Calculated properties

When unstrained SrZrO3 (Pnma) is measured, the volume is 13.79 Å³/atom (diffraction).
Q: What does rigid-ion Morse (force field) give for orthorhombic strontium zirconium oxide in Pnma (-1% strain applied along the [010] axis)?
A: The volume per atom is 14 Å^3/atom.

Q: What does SevenNet-l3i5 (machine-learned potential) give for Al₃N₂P₂Sb in Pm (pressure: 20 GPa)?
A: The volume per atom is 12 Å^3/atom.

Task: estimate the SevenNet-0+D3(BJ) (machine-learned potential) result for AsGa₂Sb in Pmm2.
Answer: volume per atom 26 Å^3/atom

Task: estimate the MACE-MPA-0 (machine-learned potential) result for MoGeSi in Fdd2.
Answer: volume per atom 14 Å^3/atom

Q: What does DFT-PBE give for intermetallic NiPt in P6̄m2?
A: The volume per atom is 14 Å^3/atom.

Task: estimate the DFT-PBEsol result for the gallium aluminum phosphide GaAl₄P₅ in Cm ((001) biaxial strain, ε = -2%).
Answer: volume per atom 20 Å^3/atom

Q: What does PBE+D3(BJ) give for S₂Se₂VW in P3m1?
A: The volume per atom is 18 Å^3/atom.

Task: estimate the vdW-DF-cx result for intermetallic AgCuAu₂Sn₂ in Immm ((010) biaxial strain, ε = -1%) (remark: doubtful: it relaxed to a cell whose proportions differ from the given one's by over 8%).
Answer: volume per atom 19 Å^3/atom

Task: estimate the DFT-PBE result for Cd₂GaInO₈Sc₂ in C2/m ((010) biaxial strain, ε = -1%).
Answer: volume per atom 13 Å^3/atom

In experiments on B2Mo5Si (I4/mcm) at ambient pressure, the volume is 12.47 Å³/atom (diffraction).
Q: What does PET-MAD-S 1.6 (machine-learned potential) give for B₂Mo₅Si in I4/mcm (pressure: 5 GPa)?
A: The volume per atom is 12 Å^3/atom.

Q: What does DFT-PBEsol give for AlGa₅P₃Sb₃ in R3?
A: The volume per atom is 24 Å^3/atom.

Q: What does DFT-PBE give for TaNBr in Cmmm?
A: The volume per atom is 17 Å^3/atom.

Task: estimate the DFT-PBEsol result for Ge₆SiSn₅ in P3m1 ((112̄0) biaxial strain, ε = -2%).
Answer: volume per atom 27 Å^3/atom

Q: What does rev-vdW-DF2 give for Ge₃SSe₃Sn in Pm (-1.5% strain applied along the [001] axis)?
A: The volume per atom is 24 Å^3/atom.

Q: What does DFT (LDA) give for intermetallic Co₄TiAl₃ in Im3̄m (remark: doubtful)?
A: The volume per atom is 11 Å^3/atom.

Measurements on TiO2 (P42/mnm) find a volume of 10.41 Å³/atom (diffraction).
Task: estimate the SevenNet-0 (machine-learned potential) result for rutile TiO2 in P42/mnm.
Answer: volume per atom 11 Å^3/atom